Calculated properties

compound; symmetry; system; method; remark; result; expt.
V3In; Pm-3n, no. 223; -; PBEsol; without LO-TO splitting; highest Γ-point phonon frequency 251 cm-1; -
MoGaB4; Immm; -; PET-OMat-S (machine-learned potential); -; K_0 226 GPa; -
ordered Sn0.125Si0.875; P-4m2, no. 115; (001) plane strained biaxially by -1.2%; PBEsol; without LO-TO splitting; highest Γ-point phonon frequency 493 cm-1; -
B8 AlAs; -; under uniaxial strain of +2% in the [0001] direction; PET-OMat-S (machine-learned potential); -; minimum optical phonon frequency ω_min at the Γ point (imaginary modes negative) 133.6 cm-1; -
MgZnSSe; P-4m2, no. 115; (001) plane strained biaxially by +1%; r²SCAN+D4; -; cell volume per atom 22.7 Å^3/atom; -
MgPd5As; P4/mmm, no. 123; -; r2SCAN; without LO-TO splitting; highest Γ-point phonon frequency 247 cm-1; -
Na2MnSnS4; I-4; -; PBEsol; -; K_0 27 GPa; -
TiCu2Al; Fm-3m; -1.5% uniaxial strain along [110]; AM05; -; cell volume per atom 13.2 Å^3/atom; unstrained TiCu2Al (Fm-3m): volume = 13.66 Å³/atom (diffraction)
HfTiAl2; P4/mmm; -; r2SCAN; -; "lattice parameter a 4.096 Å; lattice constant c 4.139 Å; mass per unit volume 6.704 g/cm^3; mean NN distance 2.896 Å; smallest first-neighbour distance of titanium 2.896 Å; largest Ti–ligand distance in the first coordination shell 2.911 Å"; -
K4Ta3NbO12; Im-3m, no. 229; -; r²SCAN+D3(BJ); -; conduction-band effective mass 0.42 mₑ; -
Mo3Mn; Cmmm, no. 65; -; r2SCAN; -; "mass per unit volume 9.455 g/cm^3; mean NN distance 2.661 Å; lattice parameter a 3.162 Å; b-axis lattice constant 4.370 Å; lattice constant c 8.714 Å; mean distance between the Mo site and its first-shell neighbors 2.838 Å"; -
RbCd4P2As; R-3m, no. 166; -; PBEsol; -; minimum optical phonon frequency ω_min at the Γ point (imaginary modes negative) 35.74 cm-1; -
La2TaNb3Co4; C222, no. 21; -; BLYP; -; density of electronic states g(E) within roughly 0.2 eV on either side of the Fermi level 0.666 states/eV per atom; -
Ti3NbMoGe3; P4mm; -; HSE12s; -; net spin moment 0.23 μB per atom; -
Ir4Cu5Pd; P2/m, no. 10; -; PET-MAD-S 1.6 (machine-learned potential); -; K_0 195 GPa; -
Mg5Au; P4/mmm, no. 123; lattice parameters set to Mg5Ni values; SCAN; -; density of electronic states g(E) within roughly 0.2 eV on either side of the Fermi level 0.366 states/eV per atom; -
Mg2CdHgTe4; P3m1; -2% biaxial strain in the (0001) plane; WC; -; cell volume per atom 33.0 Å^3/atom; -
Pd5Au; P4/mmm, no. 123; -; PET-OMat-S (machine-learned potential); -; cell volume per atom 15.7 Å^3/atom; -
Ga2AlP2Sb; P3m1, no. 156; under 3 GPa pressure; HSE06; -; calculated E_g 0.67 eV; -
CsFeF6; R-3m, no. 166; -; HSE06; -; "mass per unit volume 3.429 g/cm^3; mean NN distance 1.924 Å; lattice parameter a 7.961 Å; lattice constant c 8.012 Å; mean Cs-site bond distance (CN = 12) 3.253 Å"; -
LiZn2GaS4; I-42m, no. 121; -; optB88-vdW; -; "elastic stiffness constant C13 46.24 GPa; elastic stiffness constant C33 79.52 GPa; elastic stiffness constant C44 37.32 GPa; VRH Poisson's ratio 0.294; speed of sound (longitudinal, polycrystalline) 5.329 km/s; aggregate shear-wave velocity V_S 2.879 km/s"; -
KNbO3; R-3, no. 148; -; r²SCAN+D3(BJ); -; ΔH_f -2.76 eV/atom; KNbO3 (orthorhombic perovskite, Amm2): formation enthalpy = -1336 kJ/mol, or -2.769 eV/atom (powder, 298 K, oxide melt solution calorimetry with thermochemical cycle)
Na4AuIBrCl; P2/m, no. 10; under uniaxial strain of -1.6% in the [001] direction; r2SCAN; -; calculated E_g 2.80 eV; -
zinc-blende InSb; -; under uniaxial strain of +1.2% in the [001] direction; HSE06; -; calculated smallest direct gap 0.241 eV; unstrained InSb (F-43m): band gap = 0.16 eV